First-principles data

Q: What does DFT (PBEsol) give for Ga4Al3InAs4Sb4 in Cm?
A: The mean atomic volume is 27.0 Å3/atom.

Q: What does DFT (PBEsol) give for LiNbO3-type ZnSnO3?
A: The mean atomic volume is 11.2 Å3/atom.

Task: estimate the DFT-LDA result for In substituting for Ga (6-fold site) in BaIr2Ga3 in Cmcm (1 in 12).
Answer: DOS within ~0.4 eV of E_F 0.432 states/eV per atom

Q: What does MS2 give for SrZn2Sb2O8 in P-3?
A: The calculated bandgap energy is 2.01 eV.

Task: estimate the DFT (PBEsol) result for the (11-20) surface of Ta4ZnGaC2 in P-6m2 (6.2 Å film).
Answer: DOS within ~0.2 eV of E_F 0.602 states/eV per atom

Q: What does hybrid DFT (HSE06) give for the (100) surface of HfO2 in Pmn21 (3.4 Å film)?
A: The calculated lowest direct bandgap is 5.684 eV.
As measured, bulk HfO2 (monoclinic, P21/c) has a smallest direct gap of 5.61 eV (powder, 300 K, diffuse reflectance).

Q: What does DFT (r2SCAN) give for BeSiP2 in Pmn21?
A: The heat of formation is -0.38 eV per atom.

Q: What does DFT (r2SCAN) give for a neutral I-site vacancy (next to 1 In and 5 Tl) in Tl3In2I5 in C2/m (30-atom cell)?
A: The calculated largest gap near E_F is 1.711 eV and the calculated energy of the lowest unoccupied state relative to the highest occupied state is 0.000 eV.

Task: estimate the BEEF-vdW result for PdFe2Cu2Ni2 in P-1 (remark: doubtful: it includes the strain energy of another functional's geometry).
Answer: ΔH_mix relative to PdCu4Ni2 (P-1) and PdFe4Ni2 (P-1) 16.50 meV atom⁻¹

Q: What does DFT-LDA give for Cs2Rb2TeSSe4 in Cm?
A: The calculated bandgap energy is 0.75 eV.

Task: estimate the hybrid DFT (HSE06) result for Na substituting for Li in K2LiAlP2 in Ibam (1 in 4).
Answer: calculated largest gap near E_F 2.616 eV and calculated energy of the lowest unoccupied state relative to the highest occupied state 2.616 eV

Task: estimate the PBEsol+D3(BJ) result for a sheet of gamma′-GaSe in R-3m (3 layers).
Answer: ionization potential 5.19 eV
When GaSe (P-6m2) is measured, the ionisation energy is 5.4 eV (ultraviolet photoemission in ultrahigh vacuum).

Q: What does DFT (PBEsol) give for Na substituting for Pt in L12-ordered CoPt3 (1 in 24)?
A: The DOS within ~0.4 eV of E_F is 1.283 states/eV per atom, the spin polarisation in the vicinity of the Fermi level is -45.23 %, the total spin magnetic moment of the cell is 21.55 μ_B and the maximum local spin moment is 1.918 μ_B.

Q: What does hybrid DFT (HSE06) give for a neutral Pt-site vacancy (next to 1 As, 7 Cu and 4 Pt) in Pt6Cu5As in Immm (36-atom cell, from the pure elements) (remark: doubtful: it includes the strain energy of another functional's geometry)?
A: The energy of formation is 1.51 eV.

Task: estimate the HSE06+D3(BJ) result for a neutral Sn-site vacancy (next to 3 S and 3 Se) in TaSn2S4Se2 in P1 (36-atom cell, from the pure elements) (remark: doubtful: it includes the strain energy of another functional's geometry).
Answer: energy of formation 2.68 eV

Q: What does BEEF-vdW give for the (010) surface of Pb5STe4 in C2/m (6.7 Å film)?
A: The E_vac − E_CBM is 4.50 eV.

Task: estimate the WC result for the (0001) surface of D019 MoCo3 in P63/mmc (4.0 Å film).
Answer: WF 4.77 eV

Q: What does hybrid DFT (HSE06) give for the (110) surface of Fr2KYBr6 in Fm-3m (12.4 Å film)?
A: The ionization potential is 7.05 eV.

Task: estimate the hybrid DFT (HSE06) result for I substituting for Se (4-fold site) in Ti3Se4 in P63/m (1 in 16).
Answer: DOS within ~0.4 eV of E_F 0.374 states/eV per atom

Q: What does r²SCAN+rVV10 give for CdSn7O8 in P4mm?
A: The DOS within ~0.4 eV of E_F is 0.131 states/eV per atom.

Q: What does HSE06+D3 give for an isolated sheet of Sb2STe2 in P2/m (2 layers)?
A: The calculated bandgap energy is 0.65 eV.

Q: What does DFT (r2SCAN) give for a neutral Al-site vacancy (site 2 of 2) in YAM (Y4Al2O9) (60-atom cell, from the pure elements)?
A: The energy of formation is 12.51 eV.

Task: estimate the DFT-LDA result for a neutral In antisite on the Ag site in Sc4Ag2InAl in R-3m (32-atom cell, from the pure elements) (remark: doubtful: it includes the strain energy of another functional's geometry).
Answer: energy of formation -0.45 eV

Task: estimate the DFT (PBEsol) result for Ga substituting for Sn in Li2SnI4 in P-1 (1 in 5) (remark: doubtful: the cells may differ in a second way, such as a distortion that only some of them made, so their differences needn't come from the stated change).
Answer: average nearest-neighbor distance at the 6-coordinate dopant site 2.991 angstrom and relative change in mean atomic volume 5.837 %